Formula	Symmetry	Case	Functional	Result	experimental value
CuHf₄N₂	Cmcm	-	r2SCAN meta-GGA	formation energy -1.23 eV/atom	-
BaLa₂MgO₅	Immm	-	HSE06 hybrid DFT	theoretical VBM–CBM gap 4.02 eV	-
CaAu	Cmcm	(111) surface	r2SCAN meta-GGA	electron work function 3.06 eV	-
F₄Li₂Zn	C2/m	-	r2SCAN meta-GGA	modulus of elasticity in shear 23 GPa; Young's modulus 61 GPa	-
MgFe2O4	Imma	-	HSE06 hybrid DFT	theoretical VBM–CBM gap 2.72 eV	-
IrS₄	P2₁/m	-	r²SCAN+rVV10	mean atomic volume 20.4 Å³ per atom	-
Al₄GeO₈	C2/m	gold in an interstitial position (Auᵢ)	the study of a defect (r²SCAN, against HSE06's band edges)	defect formation energy for a midgap Fermi level, minimized over the allowed atomic chemical potentials 3.49 eV; interstitial incorporation energy of gold from its elemental phase, with the Fermi level at the centre of the band gap 3.49 eV	-
C₄FeK₂O₄ (001) surface	Fddd	non-spin-polarized	r2SCAN meta-GGA	IP 4.22 eV	-
GeLuTa	P4/nmm	-	r2SCAN meta-GGA	formation energy -0.66 eV/atom	-
Sr3GeO	Pnma	start: HSE06	G0W0@HSE06 with spin-orbit coupling	theoretical VBM–CBM gap 1.07 eV	-
alpha-silicon nitride	-	-	r²SCAN+rVV10	mean atomic volume 10.4 Å³ per atom	volume 10.49 Å³/atom (diffraction)
AgBa₂O₃	Cmcm	-	r2SCAN meta-GGA	ρ_calc 6.53 g/cm³; formation energy ΔEcp relative to the most competing phases -46 meV/atom; E_coh 4.62 eV/atom	-